DFT results

1. BaC2 [C2/c]: hybrid DFT (HSE06) computed band-gap energy 3.29 eV
2. CaSnS2 [P4/nmm], initial space group P21/m: DFT (r2SCAN) computed band-gap energy 0.64 eV
3. MgSc2O4 [R3m]: hybrid DFT (HSE06) computed band-gap energy 5.89 eV
4. Cs2MgZnSTe2 [Cm]: DFT (LDA) computed band-gap energy 1.86 eV
5. 1T-titanium diselenide, +1.2% uniaxial deformation along [1-100]: HSE06+D3(BJ) computed band-gap energy 0.00 eV; vs experiment: unstrained TiSe2 (1T, normal (undistorted) phase, P-3m1): band gap 0.08 eV (single crystal, ARPES)
6. copper monosulfide (CuS) [P63mc], -1.2% biaxial strain parallel to (0001): hybrid DFT (HSE06) computed band-gap energy 0.00 eV
7. Ti3Fe3Ir3InGa2 [Imm2]: SOGGA computed band-gap energy 0.00 eV
8. Pd5Ge2Si3 [P4/mmm], on the lattice of Ru5Ge2Si3: HSE12s computed band-gap energy 0.00 eV